tetragonal MgCdSi (I$\bar{4}$m2) by SevenNet-0 (machine-learned potential) => elastic stiffness c11 74.84 GPa, elastic stiffness c12 21.05 GPa, elastic stiffness c13 43.52 GPa, elastic stiffness c33 91.74 GPa, elastic stiffness c44 -53.47 GPa
hexagonal AgLiO (P6$_{3}$/mmc) by MACE-MPA-0 (machine-learned potential) => elastic stiffness c11 -129.0 GPa, elastic stiffness c12 344.7 GPa, elastic stiffness c13 60.58 GPa, elastic stiffness c33 135.4 GPa, elastic stiffness c44 8.71 GPa
hexagonal Ca$_{3}$TiCAs$_{2}$ (P$\bar{6}$m2) by MACE-MPA-0 (machine-learned potential) => elastic stiffness c11 20.34 GPa, elastic stiffness c12 62.55 GPa, elastic stiffness c13 34.30 GPa, elastic stiffness c33 82.97 GPa, elastic stiffness c44 6.77 GPa
cubic Pb (Im$\bar{3}$m) by DFT (r2SCAN) (remark: doubtful: the cell is unstable against strain in DFT) => elastic stiffness c11 29.79 GPa, elastic stiffness c12 53.32 GPa, elastic stiffness c44 17.92 GPa
trigonal Bi$_{5}$SbTe$_{6}$ (P3m1) by GFN1-xTB (tight binding) => elastic stiffness c11 71.32 GPa, elastic stiffness c12 39.44 GPa, elastic stiffness c13 36.76 GPa, elastic stiffness c33 56.20 GPa, elastic stiffness c44 -4.72 GPa
tetragonal MoPtSi (I4mm) by PET-OMAD-S (machine-learned potential) => elastic stiffness c11 191.7 GPa, elastic stiffness c12 308.6 GPa, elastic stiffness c13 220.6 GPa, elastic stiffness c33 312.5 GPa, elastic stiffness c44 125.8 GPa
tetragonal LaReZn$_{2}$ (P4/mmm) by PET-OMat-S (machine-learned potential) => elastic stiffness c11 103.7 GPa, elastic stiffness c12 109.0 GPa, elastic stiffness c13 84.12 GPa, elastic stiffness c33 144.3 GPa, elastic stiffness c44 40.56 GPa
trigonal In$_{2}$O$_{3}$ (P$\bar{3}$m1) by PET-OMat-S+D3(BJ) (machine-learned potential) => elastic stiffness c11 248.1 GPa, elastic stiffness c12 154.6 GPa, elastic stiffness c13 106.3 GPa, elastic stiffness c33 109.8 GPa, elastic stiffness c44 56.00 GPa
face-centered cubic W by DFT (PBE) (remark: doubtful: the cell is unstable against strain in DFT) => elastic stiffness c11 58.15 GPa, elastic stiffness c12 399.5 GPa, elastic stiffness c44 -149.5 GPa
TiNbO4 (P-4m2) by SevenNet-0 (machine-learned potential) => elastic stiffness c11 245.9 GPa, elastic stiffness c12 210.2 GPa, elastic stiffness c13 65.54 GPa, elastic stiffness c33 167.3 GPa, elastic stiffness c44 -25.15 GPa
cubic Cu$_{2}$Te (Fm$\bar{3}$m) by SevenNet-l3i5 (machine-learned potential) => elastic stiffness c11 68.98 GPa, elastic stiffness c12 86.86 GPa, elastic stiffness c44 -20.69 GPa
tetragonal PdPtZn$_{2}$ (P4/mmm) by SevenNet-0 (machine-learned potential) => elastic stiffness c11 131.2 GPa, elastic stiffness c12 140.7 GPa, elastic stiffness c13 128.9 GPa, elastic stiffness c33 142.0 GPa, elastic stiffness c44 39.41 GPa
cubic Ni$_{3}$N$_{4}$ (Fd$\bar{3}$m) by PET-OMAD-S (machine-learned potential) => elastic stiffness c11 259.6 GPa, elastic stiffness c12 281.9 GPa, elastic stiffness c44 63.89 GPa
rhombohedral Pd$_{3}$TeO$_{6}$ (R3) by CHGNet 0.3.0 (machine-learned potential) (remark: doubtful: it relaxed to a cell whose proportions differ from the given one's by over 8%) => elastic stiffness c11 189.8 GPa, elastic stiffness c12 187.0 GPa, elastic stiffness c13 126.3 GPa, elastic stiffness c33 153.2 GPa, elastic stiffness c44 5.91 GPa
LaBi2O4Cl (P4/mmm) by MACE-MPA-0 (machine-learned potential) => elastic stiffness c11 148.4 GPa, elastic stiffness c12 74.05 GPa, elastic stiffness c13 28.20 GPa, elastic stiffness c33 67.38 GPa, elastic stiffness c44 -0.73 GPa
cubic K$_{2}$AuAsCl$_{6}$ (Fm$\bar{3}$m) by PET-MAD-S 1.6 (machine-learned potential) => elastic stiffness c11 32.47 GPa, elastic stiffness c12 35.56 GPa, elastic stiffness c44 9.22 GPa
trigonal Ag$_{2}$SnF$_{6}$ (P$\bar{3}$1m) by DFT (PBE) => elastic stiffness c11 53.52 GPa, elastic stiffness c12 41.24 GPa, elastic stiffness c13 46.02 GPa, elastic stiffness c33 65.69 GPa, elastic stiffness c44 5.24 GPa
cubic Pt$_{2}$CuPb (Fm$\bar{3}$m) by PET-MAD-S 1.6 (machine-learned potential) => elastic stiffness c11 84.27 GPa, elastic stiffness c12 161.3 GPa, elastic stiffness c44 3.76 GPa
tetragonal Cu$_{2}$Fe$_{2}$PAs (P4mm) by PET-OMat-S (machine-learned potential) => elastic stiffness c11 117.2 GPa, elastic stiffness c12 130.5 GPa, elastic stiffness c13 87.98 GPa, elastic stiffness c33 217.0 GPa, elastic stiffness c44 37.17 GPa
tetragonal SnZnO$_{2}$ (P$\bar{4}$m2) by DFT (PBE) (remark: doubtful: the cell is unstable against strain in DFT) => elastic stiffness c11 117.2 GPa, elastic stiffness c12 57.46 GPa, elastic stiffness c13 83.21 GPa, elastic stiffness c33 120.2 GPa, elastic stiffness c44 -127.6 GPa
RuLaBa$_2$O$_6$ (R-3) by DFT (PBEsol) (remark: not the ground state) => elastic stiffness c11 171.4 GPa, elastic stiffness c12 136.1 GPa, elastic stiffness c13 103.1 GPa, elastic stiffness c33 172.8 GPa, elastic stiffness c44 32.75 GPa, largest on-site spin moment 1.490 μ_B; vs observed: RuLaBa2O6 (P-1): ordered moment 1.96 μB (powder, for Ru, neutron diffraction)
CuLi2Sb (Fm-3m) by MACE-MPA-0 (machine-learned potential) => elastic stiffness c11 37.85 GPa, elastic stiffness c12 47.32 GPa, elastic stiffness c44 45.23 GPa
ScNaSn (F-43m) by DFT (PBEsol) (remark: doubtful: the cell is unstable against strain in DFT) => elastic stiffness c11 30.17 GPa, elastic stiffness c12 46.09 GPa, elastic stiffness c44 11.22 GPa
cubic Au$_{4}$OS (P$\bar{4}$3m) by MACE-MPA-0 (machine-learned potential) => elastic stiffness c11 70.03 GPa, elastic stiffness c12 65.79 GPa, elastic stiffness c44 -1.12 GPa